DFT (PBEsol) predicts that CoAgAl2 (space group P4/mmm, #123) (remark: without LO-TO splitting) has an ω_max(Γ) of 354 1/cm.

SevenNet-0 (machine-learned potential) gives Sn2GePb (space group Pmm2, #25) a compression modulus of 35 GPa.

DFT (r2SCAN) gives NaS (sodium disulfide) (space group F-43m, #216) an electronic DOS g(E_F) of 3.656 states/eV per atom and an average v_F of 1.204 10⁵ m/s.

DFT (PBEsol) predicts that GeSi5N8 (space group Pm, #6) (ε_biax = +1.6% in the (001) plane, all other strains zero) has a theoretical energy gap of 3.69 eV.

MACE-MPA-0 (machine-learned potential) predicts that LaAg2Al3 (space group P6/mmm) has a C44 of 49.35 GPa, a Voigt-Reuss-Hill Poisson ratio ν_VRH of 0.279, an aggregate compressional wave velocity V_P of 4.864 km s⁻¹, a transverse acoustic velocity v_T in polycrystalline form of 2.695 km s⁻¹ and a Debye temperature from elastic constants of 329.0 K.

PBE+D4 gives B4N3As (space group Pmm2, #25) (ε_biax = +1% in the (100) plane) an electronic density of states near the Fermi level (within about 0.2 eV) of 0.059 states/eV per atom.

Measurements on unstrained ScN (rock salt, Fm-3m) find a band gap of 1.2 eV (ARPES). WC predicts that layered hexagonal scandium nitride (-3% strain along the [0001] axis, no transverse cell relaxation) has a theoretical energy gap of 0.25 eV.

DFT (PBEsol) gives Ti3Ni3Ga2B (space group Amm2) a longest Ga bond length in the first coordination shell of 2.983 Å.

PBE+D3(BJ) gives Ag2Hg (space group P-6m2) a volume per atom of 18.7 Å^3/atom.

DFT (r2SCAN) predicts that InGaNAs (space group R3m, #160) has a heat of formation of -0.21 eV/atom.

DFT (r2SCAN) gives IrCo3Si4 (space group R3, #146) (sheared by +4.5% between the [0001] and [1-100] axes) a strain-induced change in total energy of 7.723 meV atom⁻¹ and a τ_shear of 4.929 GPa.

hybrid DFT (HSE06) gives HfVSe4 (space group Cmmm, #65) (+1% strain applied along the [100] axis) a theoretical energy gap of 0.00 eV.